Computed values

[r²SCAN] tantalum titanium carbide (TaTi2C3) in P-3m1: ΔEf = -0.99 eV per atom
[rVV10] tantalum tin platinum selenide (TaSn2PtSe8) in P3m1, S on the Se site (S_{Se}) (site 5 of 8), 1 out of 32: DOS within ~0.4 eV of EF = 0.280 states/eV per atom
[HSE] yttrium silver silicide (YAgSi) in Pnma, (100) facet, 14.1 Å thick layer: work function = 2.14 eV
[HSE] (100)-oriented Hg3STe2 surface in Cmc2_1, 20.0 Å thick layer: computed lowest direct band-gap energy E_dir = 0.767 eV
[HSE] V-Ir compound VIr8, (110) surface slab, t_film ≈ 11 Å, surface ∥ parent {100}_cubic, outermost Ir → Cu: work function = 4.05 eV
[r2SCAN+rVV10] Zr5Sb3S in P-31m: DOS within ~0.4 eV of EF = 0.524 states/eV per atom
[r²SCAN] fct CoPt, Ta on the Co site (Ta_{Co}), 1 out of 16: DOS within ~0.4 eV of EF = 0.762 states/eV per atom, spin polarization around the Fermi energy = -60.09 %, net μ_spin per cell = 35.43 μB, max. atomic spin moment ms = 2.213 μB
[GGA-PBEsol] Fe-Al compound Fe2Al3 in I4/mmm, (001) facet, 14.2 Å thick layer: DOS within ~0.2 eV of EF = 0.820 states/eV per atom, max. atomic spin moment ms = 0.000 μB
[r²SCAN] Ca-La-In compound CaLa2In in P4/mmm: unit-cell edge length a = 5.107 Å, lattice constant c = 5.067 Å
[GGA-PBEsol] rubidium sodium phosphide (Rb2NaP) in P6_3/mmc: lowest optical phonon frequency at Γ (imaginary shown as negative) = 52.66 cm-1
[r2SCAN+SOC] Mo3Cr in Pm-3n, neutral Mo vacancy, 32-atom cell: DOS within ~0.4 eV of EF = 0.749 states/eV per atom
[GGA-PBEsol] Hf-Ni-Cu compound Hf2Ni3Cu4 in C2/m, (001) facet, 12.0 Å thick layer: surface formation energy = 1.88 J m⁻²
[HSE] strontium tantalum oxide (Sr2Ta2O7) in Cmcm, K on the Sr site (K_{Sr}) (12-fold site), 1 out of 8: computed max. energy gap near EF = 4.424 eV, computed E_LUMO − E_HOMO = 0.000 eV; vs lab value: undoped Sr2Ta2O7 (Cmcm): band gap 4.6 eV (powder)
[PET-OMat-S (machine-learned potential)] PbGe3SSe3 in Cm: ΔEf = -0.29 eV per atom
[r2SCAN+D3(BJ)] CuAlSTe in Cc, Sb on the Te site (Sb_{Te}), 1 out of 8: net μ_spin per cell = 1 μB, max. atomic spin moment ms = 0.182 μB
[GGA-PBEsol] LaPt2B2C in I4/mmm, (100) surface, 7.7 Å film: DOS within ~0.2 eV of EF = 0.471 states/eV per atom
[HSE] copper germanide (Cu3Ge) in I4/mmm, (100) facet, 14.7 Å thick layer: work function = 4.62 eV; vs lab value: Cu3Ge (Pmmn): work function 4.47 eV (epitaxial film on sapphire, average value, Kelvin probe force microscopy)
[GFN1-xTB (tight binding)] MgTi4O8 in I-4m2, neutral Mg-on-Ti antisite, 26-atom cell: DOS within ~0.4 eV of EF = 0.698 states/eV per atom
[GGA-PBEsol] Ir3CuAl4 in P4/mmm, (110) surface, 4.2 Å film: surface formation energy = 2.11 J m⁻²
[PBEsol+U+SOC] lithium chromium selenide (LiCrSe2) in R-3m, (11-20) facet, 7.3 Å thick layer: magnetic moment = 0.75 μ_B/atom
[GAM] Ti-Cu-Al compound Ti5CuAl4 in P4/mmm, neutral Cu vacancy (V_{Cu}), 40-atom host supercell, chemical potentials taken from the elemental phases (remark: doubtful: it includes the strain energy of another functional's geometry): formation energy E_f = 2.40 eV
[r²SCAN] beta-W-type Nb3In, vanadium on the Nb site, 1 out of 24: unit-cell edge length a = 5.293 Å, mean distance between the dopant and its 14 nearest neighbours = 3.056 Å, relative change in volume per atom = -0.737 %
[PET-OMAD-S (machine-learned potential)] Mg5SeS3Te in Cm: bulk modulus B0 = 64 GPa
[LDA] MoGeSi in P4/nmm: DOS within ~0.2 eV of EF = 0.133 states/eV per atom
[HSE12s] Co2PdAl3 in P4/mmm, (110) surface, 5.9 Å film (remark: doubtful: it includes the strain energy of another functional's geometry): surface formation energy = 0.60 J m⁻²
[r²SCAN] potassium zinc phosphide (KZnP) in P6_3/mmc: atomic volume = 24.1 A^3/atom; vs lab value: volume 24.48 Å³/atom (diffraction)
[r²SCAN] Ni-In compound Ni3In in Pm-3m, (311) facet, 6.7 Å thick layer: DOS within ~0.2 eV of EF = 0.814 states/eV per atom, spin polarization around the Fermi energy = -50.90 %, max. atomic spin moment ms = 0.686 μB
[PET-MAD-S 1.6 (machine-learned potential)] BaTiPt in P4/nmm: bulk modulus B0 = 40 GPa
[GGA-PBEsol] calcium silver selenide (CaAg2Se2) in P-3m1: θD from elastic constants = 234.2 K
[HSE] ScHf3N4 in Pm-3m: DOS within ~0.4 eV of EF = 0.226 states/eV per atom
[r2SCAN+rVV10] Co-Fe compound CoFe in P-6m2, Ru on the Fe site (Ru_{Fe}), 1 out of 18: DOS within ~0.4 eV of EF = 0.986 states/eV per atom, spin polarization around the Fermi energy = -70.33 %, max. atomic spin moment ms = 2.817 μB
[mBEEF] cesium rubidium bismuth sulfide (CsRbBi2S4) in C2 (remark: doubtful: it includes the strain energy of another functional's geometry): ΔEf = -0.84 eV per atom